sodium iron phosphate [Cmcm] by r2SCAN+U → cell volume per atom 11.1 A^3/atom [experiment: NaFePO4 (Pnma): volume 11.12 Å³/atom (diffraction)]
Sr2CrOsO6 [P4/nnc] by r2SCAN+U → cell volume per atom 11.9 A^3/atom
AuS2I [C2/m] by r2SCAN+D4 → magnetization M 0.00 Bohr magnetons per atom
otavite (cadmium carbonate) [R-3c] by r2SCAN → electronic contribution to the dielectric constant from r2SCAN 3.11
mercury(I) oxide [C2/c] by r2SCAN+rVV10 → K0 44 GPa
MgMn4Te5 [P63/mmc] by r2SCAN+rVV10 → maximum on-site magnetic moment 4.41 μB, volume magnetization μ0M 0.00 T, min(E_non-FM) − EFM -125 meV per magnetic atom
Mg6Zr4As5Se5 [P-3m1] by r2SCAN+rVV10 → calculated bandgap energy 0.00 eV
LiSn4S8 [P-3m1] by r2SCAN → volumetric mass density 4.00 g/cm3, formation energy ΔEcp relative to the most competing phases 45 meV atom⁻¹, cohesive energy (E_coh) 3.52 eV atom⁻¹, DOS(EF) 0.25 per eV per atom
BiHgS2Cl [C2/m] by vdW-DF3-opt2 → formation enthalpy -0.48 eV atom⁻¹
RbCuCl3 [C2/c] by r2SCAN → formation enthalpy -1.38 eV atom⁻¹
vanadium pentoxide [Fdd2] by r2SCAN+rVV10 → magnetization M 0.00 Bohr magnetons per atom
YMgPd2 [Fm-3m] by r2SCAN → K0 96 GPa
GdV2Fe4Ga6 [Immm] by r2SCAN → calculated bandgap energy 0.00 eV
lanthanum(III) selenide [Pnma] by HSE06 → magnetization M 0.00 Bohr magnetons per atom
Rb2Ni3Se4 [Fmmm] by HSE06 → calculated bandgap energy 1.74 eV
KTlCr2Se4 [P2/m] by r2SCAN → formation enthalpy -0.93 eV atom⁻¹
KOs2O5(OH) [Cc] by r2SCAN+rVV10 → volumetric mass density 6.41 g/cm3, formation energy ΔEcp relative to the most competing phases 41 meV atom⁻¹, cohesive energy (E_coh) 5.03 eV atom⁻¹
Th7B2C3 [Pm] by r2SCAN → cell volume per atom 21.8 A^3/atom
lithium metaborate [P21/c], NM calculation by r2SCAN+rVV10 → shear modulus of elasticity 38.3 GPa, Young's modulus (Y) 95.5 GPa
K2PdTeO5 [P21/m] by r2SCAN → cell volume per atom 17.1 A^3/atom
BaCrO3 [P4/mbm] by r2SCAN+U → maximum on-site magnetic moment 1.69 μB, volume magnetization μ0M 0.00 T, min(E_non-FM) − EFM -53 meV per magnetic atom
MnTcI6 [P-62m] by r2SCAN+U+rVV10 → maximum on-site magnetic moment 4.50 μB, volume magnetization μ0M 0.00 T, min(E_non-FM) − EFM -58 meV per magnetic atom
AlRuReO6 [P42nm] by PET-OMAD, quasi-harmonic to first order (on a structure that the potential relaxed and DFT didn't) → average linear thermal expansion coefficient at 300 K (machine-learning potential) 5.0 ×10⁻⁶ K⁻¹, mean αL (ML potential, 300–1000 K) 6.8 ×10⁻⁶ K⁻¹, mean Grüneisen constant at 300 K using a machine-learned force field 1.21, linear thermal expansion coefficient along the a axis at 300 K from a machine-learning potential 2.3 ×10⁻⁶ K⁻¹, αb (300 K, MLIP) 2.3 ×10⁻⁶ K⁻¹, thermal expansion coefficient along the c axis at 300 K from a machine-learned potential 10.5 ×10⁻⁶ K⁻¹
FeB-type YPt by r2SCAN → formation enthalpy -1.35 eV atom⁻¹ [experiment: formation enthalpy -1.078 eV/atom (powder, direct synthesis calorimetry at 1473 K)]
NaCr2O4 [Pnma] by r2SCAN+U+rVV10 → calculated bandgap energy 0.00 eV
MgNb2Si2 [P4/mbm], no spin by r2SCAN → K0 152 GPa
CaBe2Ge2-type LaPt2Ge2 by r2SCAN → cell volume per atom 19.5 A^3/atom
Rb2FeTiO4 [C2] by r2SCAN+U → volumetric mass density 2.73 g/cm3
BaReO2N [P4/mmm], NM calculation by r2SCAN → formation enthalpy -1.74 eV atom⁻¹
Gd2Cu4GeSi3 [P4/mmm] by r2SCAN+rVV10 (remark: the magnetic order is undecided) → maximum on-site magnetic moment 7.09 μB, volume magnetization μ0M 0.00 T, modulus of the electron spin polarization P(EF) 0.0 %, min(E_non-FM) − EFM -5 meV per magnetic atom
CuPSe4 [C2/c] by r2SCAN → electronic contribution to the dielectric constant from r2SCAN 7.35
TlCo2PtO6 [P312] by r2SCAN → formation enthalpy -0.99 eV atom⁻¹